Calculated properties

LiAg (P4/nmm), 2 + 2 superlattice / DFT (PBE) / density of states within about 0.4 eV of the Fermi energy 0.305 states/eV per atom
BiPtSe (P213) / rSCAN / density of states within about 0.4 eV of the Fermi energy 0.412 states/eV per atom
AgRhSc2 (P4/mmm) / DFT (PBEsol) / density of states within about 0.4 eV of the Fermi energy 0.706 states/eV per atom / VRH shear modulus G 40.76 GPa / modulus of elasticity (Hill average) 109.9 GPa / maximum phonon frequency at Γ (simulation cell) 264.1 1/cm / ΔE_mix vs. Pm-3m ScRh and Pm-3m ScAg 53.15 meV per atom / ν (Hill average) 0.348
B2Co3Y (P6/mmm) / DFT (PBEsol) / density of states within about 0.4 eV of the Fermi energy 0.645 states/eV per atom / VRH shear modulus G 132.0 GPa / modulus of elasticity (Hill average) 331.4 GPa / elastic constant C11 414.2 GPa / elastic constant C12 105.0 GPa / elastic constant C13 166.5 GPa
bcc indium metal / PW91 / density of states within about 0.4 eV of the Fermi energy 0.492 states/eV per atom
B4LaRu6Y (P6/mmm) / DFT-LDA / density of states within about 0.4 eV of the Fermi energy 0.712 states/eV per atom / ΔE_mix vs. P6/mmm YRu3B2 and P6/mmm LaRu3B2 10.98 meV per atom
Rh3Ti (Pm-3m) / rSCAN / density of states within about 0.4 eV of the Fermi energy 0.835 states/eV per atom
MgLu (R-3m) / LAK / density of states within about 0.4 eV of the Fermi energy 0.785 states/eV per atom
erlichmanite (osmium(IV) sulfide) / WC (remark: doubtful) / density of states within about 0.4 eV of the Fermi energy 0.058 states/eV per atom
MgPb3Se4 (Pm-3m) / DFT (PBEsol) / density of states within about 0.4 eV of the Fermi energy 0.042 states/eV per atom / VRH shear modulus G 31.11 GPa / modulus of elasticity (Hill average) 78.62 GPa / maximum phonon frequency at Γ (simulation cell) 110.9 1/cm / ν (Hill average) 0.263 / longitudinal sound velocity v_l (polycrystalline) 3.609 km s⁻¹
B2 OsTi / optB88-vdW / density of states within about 0.4 eV of the Fermi energy 0.233 states/eV per atom
D022 tantalum trialuminide / PW91 / density of states within about 0.4 eV of the Fermi energy 0.182 states/eV per atom
Mg3PbSe4 (Pm-3m) / DFT (PBE) / density of states within about 0.4 eV of the Fermi energy 0.044 states/eV per atom
ordered SnSb0.5As0.5 (P4/mmm) / DFT (PBEsol) (remark: doubtful) / density of states within about 0.4 eV of the Fermi energy 0.417 states/eV per atom / VRH shear modulus G 29.35 GPa / modulus of elasticity (Hill average) 76.60 GPa / ν (Hill average) 0.305 / longitudinal sound velocity v_l (polycrystalline) 3.875 km s⁻¹ / S-wave velocity of the polycrystalline material 2.053 km s⁻¹
A15 niobium-three-tin (Pm-3n) / r2SCAN meta-GGA / density of states within about 0.4 eV of the Fermi energy 1.027 states/eV per atom
CaCd2 (P6/mmm) / DFT (PBEsol) / density of states within about 0.4 eV of the Fermi energy 0.563 states/eV per atom
elemental tantalum (Im-3m) / DFT-LDA / density of states within about 0.4 eV of the Fermi energy 1.244 states/eV per atom
Ti2NbB6 (R-3m) / DFT (PBE) / density of states within about 0.4 eV of the Fermi energy 0.242 states/eV per atom / VRH shear modulus G 237.7 GPa / modulus of elasticity (Hill average) 549.8 GPa / maximum phonon frequency at Γ (simulation cell) 872.1 1/cm / ν (Hill average) 0.156 / longitudinal sound velocity v_l (polycrystalline) 10.51 km s⁻¹
Pb3ScSe4 (Pm-3m) / DFT (PBEsol) (remark: doubtful) / density of states within about 0.4 eV of the Fermi energy 0.501 states/eV per atom
PdSc (Pm-3m) / DFT-LDA / density of states within about 0.4 eV of the Fermi energy 0.718 states/eV per atom
AlB2-type ZrB2 (P6/mmm) / DFT (PBEsol) / density of states within about 0.4 eV of the Fermi energy 0.093 states/eV per atom / VRH shear modulus G 240.6 GPa / modulus of elasticity (Hill average) 546.7 GPa / elastic constant C11 584.5 GPa / elastic constant C12 58.99 GPa / elastic constant C13 130.5 GPa [lab value: shear modulus 225 GPa (ceramic), Young's modulus 503 GPa (297 K), C11 567.8 GPa (single crystal, 300 K), C12 57 GPa (hexagonal), C13 120.5 GPa (single crystal, 300 K)]
copper / DFT (PBEsol) / density of states within about 0.4 eV of the Fermi energy 0.317 states/eV per atom / VRH shear modulus G 59.02 GPa / modulus of elasticity (Hill average) 158.2 GPa / elastic constant C11 205.0 GPa / elastic constant C12 144.6 GPa / elastic constant C44 92.18 GPa [lab value: shear modulus 48.3 GPa (293 K, isotropic aggregate), Young's modulus 120 GPa (fcc), C11 168.4 GPa (single crystal, 300 K, adiabatic), C12 121.4 GPa (cubic, single crystal, 298 K), C44 75.3 GPa (fcc)]
molybdenum / DFT (PBEsol) / density of states within about 0.4 eV of the Fermi energy 0.635 states/eV per atom / VRH shear modulus G 125.4 GPa / modulus of elasticity (Hill average) 327.4 GPa / elastic constant C11 494.5 GPa / elastic constant C12 174.0 GPa / elastic constant C44 106.3 GPa [lab value: shear modulus 120 GPa (polycrystal, arc-cast), Young's modulus 317 GPa (bcc, 293 K), C11 469 GPa (bcc (A2)), C12 176 GPa (single crystal, 293 K, ultrasonic), C44 109 GPa (bcc, single crystal, 300 K)]
Co4HfScSi4 (Cmmm) / DFT (PBEsol) / density of states within about 0.4 eV of the Fermi energy 0.558 states/eV per atom / VRH shear modulus G 105.5 GPa / modulus of elasticity (Hill average) 267.0 GPa / maximum phonon frequency at Γ (simulation cell) 516.3 1/cm / ΔE_mix vs. I4/mmm ScCo2Si2 and I4/mmm HfCo2Si2 0.400 meV per atom / ν (Hill average) 0.265